DFT results

With r²SCAN, we obtain for Rb2MgCdF6 [Fm-3m] (biaxial ε∥ = +1.5%, (001) plane) a total (electronic + ionic) dielectric constant of 7.
With r²SCAN, we obtain for zinc orthogermanate (Zn2GeO4) [I-42m] a total (electronic + ionic) dielectric constant of 7. Measurements on Zn2GeO4 (R-3) find a static permittivity of 7.02 (polycrystal, infrared dispersion analysis).